First-principles data

Mg$_7$S$_3$SeTe$_3$ (R3m, no. 160) | DFT-r2SCAN | harmonic mean of the directional hole effective masses 0.545 m0
MoPt2-type VNi$_2$, +1% [001] uniaxial strain | MEAM (force field) (remark: doubtful: it relaxed to a cell whose proportions differ from the given one's by over 8%) | energy relative to the unstrained structure 0.930 meV/atom | σ$_{uniaxial}$ (tensile > 0) 2.455 GPa
MgTaRh$_2$ (Fm$\bar{3}$m, no. 225) | BEEF-vdW | volume per atom 15.7 Å³ per atom
CdHgTe2 (P-4m2), 4 + 4 superlattice | r²SCAN+D3(BJ)+SOC | volume per atom 34.6 Å³ per atom
ScAgZnAl (F$\bar{4}$3m, no. 216), ε$_{biax}$ = +3% in the (001) plane | DFT-HSE06 (remark: doubtful: the average over energy may be far from the value at the Fermi level itself, and can even change the other way) | near-Fermi-level density of states (DOS, window half-width ≈ 0.2 eV) 0.294 states/eV per atom
Mg3ZnO4 (R-3m), -1.5% uniaxial strain along [0001] | DFT-PBEsol | volume per atom 9.4 Å³ per atom
γ′-Ni3Al (Pm-3m) | WC (remark: doubtful: the smearing may have much effect on the result) | net spin moment 0.16 Bohr magnetons per atom; vs measured: saturation moment per atom = 0.0563 μB (magnetization measurement)
Ca$_2$CdI$_2$Br$_4$ (C2/m, no. 12) | rVV10 | harmonic mean of the directional hole effective masses 0.940 m0 | Hill-averaged shear modulus G$_H$ 8.45 GPa | Young's modulus (Voigt–Reuss–Hill average) 21.84 GPa | maximum phonon frequency at Γ (simulation cell) 224.8 cm^-1 | ΔH$_{mix}$ relative to Ca$_2$CdI$_6$ (C2/m) and Ca$_2$CdBr$_6$ (C2/m) 5.773 meV/atom | ν$_{VRH}$ 0.292
zinc-blende boron monoarsenide, +3% [001] uniaxial strain | DFT-r2SCAN | minimum optical phonon frequency ω$_{min}$ at the Γ point (imaginary modes negative) 679.5 cm^-1
alpha-PbO2-type calcium dichloride | DFT-PBEsol | speed of sound (shear waves, polycrystal) 2.143 km/s | elastic Debye temperature θ$_D$ 238.9 K
Ga$_2$Al$_3$PN$_4$ (R3m, no. 160) | DFT-HSE06 | volume per atom 12.4 Å³ per atom
LaCuS$_2$ (P3m1, no. 156), +1.5% shear, axes [0001] and [1$\bar{1}$00] | DFT-r2SCAN | energy relative to the unstrained structure 0.347 meV/atom | τ$_{shear}$ 0.331 GPa
TiRh$_2$Pd (P4/mmm, no. 123) | WC | near-Fermi-level density of states (DOS, window half-width ≈ 0.2 eV) 0.784 states/eV per atom | average band velocity magnitude at E$_F$ 4.072 10⁵ m/s
yttrium sesquisulfide (C2/c, no. 15), in the unit cell of Sc$_2$S$_3$ | DFT-HSE06 | calculated smallest direct gap 1.987 eV; vs measured: unstrained Y2S3 (monoclinic, P21/m): band gap = 2.58 eV
NiAs-type TiAs (P63/mmc), at 2 GPa | optB88-vdW | near-Fermi-level density of states (DOS, window half-width ≈ 0.2 eV) 0.834 states/eV per atom | average band velocity magnitude at E$_F$ 2.861 10⁵ m/s
Sc$_3$Ir$_2$Ni (Cmmm, no. 65) | MACE-MPA-0 (machine-learned potential) | K$_0$ 144 GPa
SrGa$_3$Al$_4$ (P4/mmm, no. 123) | r²SCAN+D4 | formation enthalpy -0.23 eV per atom
Hf$_2$ZrNb$_6$Mo$_3$ (Cmmm, no. 65) | DFT-PBEsol (remark: doubtful: the k-mesh, or the interpolation on it, may be too coarse) | unit cell dimension a 4.552 Å | unit-cell edge length b 13.69 Å
CaO$_3$ (Aea2, no. 41) | DFT-PBEsol | volume per atom 11.9 Å³ per atom
ordered LiMg$_{0.5}$Hg$_{0.5}$F$_3$ (R3, no. 146), +2% [0001] uniaxial strain | DFT-r2SCAN (remark: without LO-TO splitting) | highest Γ-point phonon frequency 448 cm^-1
BeZnSn2N4 (I-4) | DFT-PBEsol | elastic Debye temperature θ$_D$ 511.7 K
Na$_2$WOCl$_5$ (I4mm, no. 107) | BLYP | near-Fermi-level density of states (DOS, window half-width ≈ 0.2 eV) 0.394 states/eV per atom
TaSiSb (P4/nmm, no. 129) | r²SCAN+SOC | formation enthalpy -0.31 eV per atom
Cs$_2$CdS$_2$ (Ibam, no. 72) | DFT-r2SCAN | unit cell dimension a 7.430 Å | unit-cell edge length b 14.04 Å | c-axis length 6.766 Å | theoretical density 4.164 g cm⁻³ | average nearest-neighbor distance 2.973 Å | shortest Cs–X distance (X in the first shell) 3.554 Å
ordered Hg$_{0.75}$Cd$_{0.25}$Se (R3m, no. 160) | r²SCAN+D3(BJ)-ATM | volume per atom 29.0 Å³ per atom
Hf$_2$BC (Amm2, no. 38) | PET-MAD-S 1.6 (machine-learned potential) | K$_0$ 207 GPa
Cs$_2$TeCl$_4$Br$_2$ (I4/mmm, no. 139) | r²SCAN+D3(BJ)-ATM | electron band mass 0.55 m0
BaZnGe$_3$ (I4mm, no. 107) | r²SCAN+SOC | near-Fermi-level density of states (DOS, window half-width ≈ 0.2 eV) 0.283 states/eV per atom
VPt (P4/mmm, no. 123) | DFT-r2SCAN | volume per atom 14.0 Å³ per atom; vs measured: volume = 14.08 Å³/atom (diffraction)
Cd2Mg3ZnTe6 (P1) | SevenNet-0 (machine-learned potential) | Hill-averaged shear modulus G$_H$ 11.37 GPa | Young's modulus (Voigt–Reuss–Hill average) 30.86 GPa | maximum phonon frequency at Γ (simulation cell) 247.9 cm^-1 | ΔH$_{mix}$ relative to CdZn$_2$Te$_3$ (Imm2) and CdMg$_2$Te$_3$ (Imm2) 0.189 meV/atom | ν$_{VRH}$ 0.357 | longitudinal wave speed c$_L$ in a polycrystal 3.348 km/s
CdAsP (I212121) | GAM | volume per atom 26.0 Å³ per atom
ordered Ge$_{0.8}$Sn$_{0.2}$Te (R$\bar{3}$m, no. 166) | DFT-HSE06 | calculated smallest direct gap 0.329 eV